Simulation summary

HSE06 gives Al$_2$PSb (Pmc2$_1$) (under an applied pressure of 2 GPa) a calculated smallest direct gap of 1.451 eV. LDA predicts that MgAg$_2$SiS$_4$ (I$\bar{4}$2m) has a calculated smallest direct gap of 1.470 eV. GW (G0W0@r2SCAN) predicts that NaLiAu$_2$F$_8$ (C2/m) (+3.6% (001) biaxial strain, out-of-plane dimension fixed) has a calculated smallest direct gap of 6.819 eV. HISS gives AgSbF$_6$ (R$\bar{3}$) (under an applied pressure of 6 GPa) a calculated smallest direct gap of 4.975 eV. PBE0 gives GaIn$_4$As$_3$P$_2$ (R3m) a calculated smallest direct gap of 1.136 eV. DD-r2SCANH predicts that Rb3ClBr2 (P-3m1) (on the lattice of Cs3ClBr2) has a calculated smallest direct gap of 7.316 eV. HSE06 predicts that CSi$_{11}$ (P$\bar{4}$m2) has a calculated smallest direct gap of 0.441 eV. vdW-DF-cx predicts that RbPN$_2$ (Fd$\bar{3}$m) has a calculated smallest direct gap of 2.471 eV. DD-PBE0 predicts that BeZn$_3$S$_2$Se$_2$ (Cmm2) (ε$_{biax}$ = +0.5% in the (001) plane) has a calculated smallest direct gap of 3.365 eV. r2SCAN gives InAlP$_2$ (P$\bar{4}$m2) (ε$_{biax}$ = +3% in the (001) plane) a calculated smallest direct gap of 2.037 eV. Experiment gives In0.5Al0.5P (zincblende random alloy, F-43m) a smallest direct gap of 2.6 eV (film, low-temperature optical absorption). LC-ωPBE predicts that GaAlBAs$_3$ (P3m1) (ε$_{biax}$ = -3% in the (0001) plane) has a calculated smallest direct gap of 6.226 eV. HSE06 predicts that Cd3HgS3Se (P3m1) has a calculated smallest direct gap of 1.292 eV. LC-ωPBE predicts that Pb$_3$Cd$_2$S$_2$Se$_3$ (R3m) has a calculated smallest direct gap of 5.084 eV. HSE12s predicts that CaF2 (Fm-3m) (-0.75% uniaxial strain along [111]) has a calculated smallest direct gap of 10.22 eV. In experiments on unstrained CaF2 (fluorite, Fm-3m), the smallest direct gap is 11.7 eV (single crystal, Γ15-Γ1 interband transition, above exciton peak, reflection spectra). r2SCAN+D3(BJ) predicts that TeO$_3$ (R$\bar{3}$c) (uniaxial strain ε = +0.8% along [0001]) has a calculated smallest direct gap of 1.985 eV. DD-RSH-CAM gives SiI$_4$ (I$\bar{4}$2m) a calculated smallest direct gap of 5.124 eV. LDA gives Al3P2As (Imm2) (at 1 GPa) a calculated smallest direct gap of 1.464 eV. HISS predicts that MgHgZn$_2$S$_4$ (P$\bar{4}$m2) has a calculated smallest direct gap of 2.892 eV, a hole mass (harmonic mean over directions) of 0.522 m_e, a shear modulus (Hill average) of 27.20 GPa, a Young's modulus (Hill average) of 72.48 GPa, an elastic constant C11 of 116.5 GPa and an elastic constant C12 of 37.35 GPa. PBEsol predicts that BaZnBO$_3$F (P$\bar{6}$) (ε$_{biax}$ = +1% in the (11$\bar{2}$0) plane) has a calculated smallest direct gap of 4.178 eV. HSE06 gives Al$_2$B$_3$N$_5$ (Imm2) a calculated smallest direct gap of 4.612 eV. HSE06 gives CdI2-type SiS$_2$ (+1.2% shear, axes [11$\bar{2}$0] and [0001]) a calculated smallest direct gap of 2.881 eV. HSE06 gives CuInSe$_2$ (P$\bar{4}$m2) a calculated smallest direct gap of 0.692 eV. When CuInSe2 (I-42d) is measured, the band gap is 1.04 eV (298 K). HSE06 predicts that TlScCl2F4 (C2/m) has a calculated smallest direct gap of 3.527 eV. WC predicts that RbMgCl$_3$ (Pm$\bar{3}$m) (ε$_{biax}$ = +1% in the (110) plane) has a calculated smallest direct gap of 4.371 eV. evGW@r2SCAN predicts that PbGe$_4$SiN$_8$ (R3m) has a calculated smallest direct gap of 2.113 eV. LDA gives MgTe (R$\bar{3}$m) a calculated smallest direct gap of 1.976 eV. In experiments on MgTe (F-43m), the band gap is 3.6 eV. SCAN gives Pb$_2$ZnSe$_3$ (Cc) (at the lattice parameters of Cd$_2$ZnSe$_3$) a calculated smallest direct gap of 1.091 eV. HSE12 gives BiSbSeTe$_2$ (P2/m) (uniaxial strain ε = -0.75% along [010]) a calculated smallest direct gap of 0.658 eV. HSE06+D3(BJ) gives HfZrS4 (P-3m1) a calculated smallest direct gap of 2.417 eV. HSE06 predicts that Pb$_2$CdSnSe$_4$ (R3m) (uniaxial strain ε = -0.8% along [0001]) has a calculated smallest direct gap of 0.633 eV, an energy relative to the unstrained cell of 0.292 meV/atom and a uniaxial stress, positive in tension of -0.415 GPa. HSE06+D3(BJ) predicts that Hf$_4$TiS$_6$Se$_4$ (P3m1) (uniaxially strained by +1% along [1$\bar{1}$00], zero transverse strain) has a calculated smallest direct gap of 0.956 eV, an energy relative to the unstrained cell of 0.996 meV/atom and a uniaxial stress, positive in tension of 1.455 GPa. DD-r2SCANH predicts that Ba$_2$SrCaTe$_4$ (P2/m) has a calculated smallest direct gap of 2.823 eV.